How well do first-principles methods describe Tl2TeBr6 (P4/mnc)?

### Lattice constant a
| source | value | notes |
|---|---|---|
| PBE0 | 7.541 Å | calculated |
| SCAN | 7.359 Å | calculated |
| r²SCAN-L | 7.416 Å | calculated |
| AM05 | 7.464 Å | calculated |
| LDA | 7.046 Å | calculated |
| vdW-DF3-opt2 | 7.265 Å | calculated |
| HSE06 | 7.555 Å | calculated |
| HSEsol | 7.299 Å | calculated |
| optB88-vdW | 7.333 Å | calculated |
| r2SCAN | 7.408 Å | calculated |
| MS2 | 7.394 Å | calculated |
| PBE | 7.589 Å | calculated |
| B3LYP | 7.847 Å | calculated |
| PBEsol | 7.232 Å | calculated |
| lab | 7.468 Å | X-ray powder diffraction |